Simulation summary

GeN4Si2 (P21/m, No. 11), +0.8% biaxial strain in the (001) plane / PBE / hole conductivity effective mass (directional harmonic mean) 1.136 mₑ / strain energy 1.712 meV atom⁻¹ / average in-plane stress (tensile positive) 3.171 GPa
ordered Ba0.5Sr0.5TiO3 (Pm, No. 6), +1.6% biaxial strain in the (100) plane / vdW-DF-cx / hole conductivity effective mass (directional harmonic mean) 1.201 mₑ
ordered In0.75Ga0.125Al0.125N (Pm, No. 6), at 12 GPa / PBE (remark: doubtful: the gap is so narrow that the bands may be inverted) / hole conductivity effective mass (directional harmonic mean) 0.129 mₑ
PbTiBr6 (lead titanium bromide), nanosheet, +3.2% uniaxial strain along a shortest lattice vector, other dimensions held / GLLB-SC / hole conductivity effective mass (directional harmonic mean) 1.402 mₑ
BN2Sc (Pmmn, No. 59), on the lattice of AlBN2 / rev-vdW-DF2 / hole conductivity effective mass (directional harmonic mean) 0.740 mₑ
O13Pb4Sb2Ti2 (Imm2, No. 44), +1.5% biaxial strain in the (100) plane, other dimensions held / PBE (remark: doubtful) / hole conductivity effective mass (directional harmonic mean) 1.087 mₑ
CdZn2S3 (P3m1), -0.8% biaxial strain in the (0001) plane / PBEsol / hole conductivity effective mass (directional harmonic mean) 0.469 mₑ / strain energy 1.214 meV atom⁻¹ / average in-plane stress (tensile positive) -1.002 GPa
ordered Sc0.25In0.25Al0.5N (P3m1, No. 156), -1.5% biaxial strain in the (11-20) plane / PBE / hole conductivity effective mass (directional harmonic mean) 0.745 mₑ / strain energy 5.040 meV atom⁻¹ / average in-plane stress (tensile positive) -4.093 GPa
Sr2AlNbO6 (P4/mmm) / r2SCAN (remark: doubtful) / hole conductivity effective mass (directional harmonic mean) 1.381 mₑ
BaF6Te (Fdd2, No. 43), +2% uniaxial strain along [010] / PBEsol (remark: doubtful) / hole conductivity effective mass (directional harmonic mean) 4.662 mₑ
ordered ZnTe0.25Se0.75 (P-43m, No. 215) / PBEsol+D3 / hole conductivity effective mass (directional harmonic mean) 0.184 mₑ
AlB3N4 (Imm2, No. 44), at 1.5 GPa / r2SCAN+D3(BJ) (remark: doubtful) / hole conductivity effective mass (directional harmonic mean) 1.077 mₑ
CO4Si (F-43m, No. 216) / revPBE (remark: doubtful) / hole conductivity effective mass (directional harmonic mean) 1.367 mₑ
raspite (lead tungstate) (P21/c, No. 14), +1% uniaxial strain along [100], other dimensions held / PBE / hole conductivity effective mass (directional harmonic mean) 0.769 mₑ / strain energy 0.153 meV atom⁻¹ / uniaxial stress (+ tensile, − compressive) 0.677 GPa
ordered Al0.5In0.5P0.5As0.5 (R3m, No. 160), +1.6% biaxial strain in the (11-20) plane / r2SCAN / hole conductivity effective mass (directional harmonic mean) 0.204 mₑ
ordered LiTa0.5Nb0.5O3 (R3, No. 146), +3.6% uniaxial strain along [0001], other dimensions held / PBEsol / hole conductivity effective mass (directional harmonic mean) 1.766 mₑ / strain energy 9.578 meV atom⁻¹ / uniaxial stress (+ tensile, − compressive) 8.573 GPa
CdCl2-type nickel chloride (R-3m, No. 166), -3% biaxial strain in the (0001) plane / PBE+D3(BJ) / hole conductivity effective mass (directional harmonic mean) 1.153 mₑ / maximum local spin moment 1.431 Bohr magnetons / strain energy 14.66 meV atom⁻¹ / average in-plane stress (tensile positive) -3.948 GPa; vs experimental value: unstrained NiCl2 (R-3m): ordered moment 2.11 μB (for Ni)
Ge3Si3N8 (C2) / PBE+D3(BJ) (remark: doubtful) / hole conductivity effective mass (directional harmonic mean) 1.394 mₑ
TaVO5 (tantalum vanadium oxide) (Pm, No. 6), at 5 GPa / PBE / hole conductivity effective mass (directional harmonic mean) 1.803 mₑ
La2YScO6 (P3m1) / r2SCAN / hole conductivity effective mass (directional harmonic mean) 2.888 mₑ
titanium orthosilicate (Pmma, No. 51), +2.25% biaxial strain in the (001) plane, other dimensions held / vdW-DF-cx (remark: doubtful) / hole conductivity effective mass (directional harmonic mean) 1.341 mₑ
ordered In0.5Ga0.5AlO3 (R3, No. 146) / PBE (remark: doubtful) / hole conductivity effective mass (directional harmonic mean) 2.034 mₑ
ClGa2P (P-6m2, No. 187) / GLLB-SC / hole conductivity effective mass (directional harmonic mean) 2.057 mₑ
PbZnS2 (lead zinc sulfide) (P3m1, No. 156) / GLLB-SC / hole conductivity effective mass (directional harmonic mean) 0.593 mₑ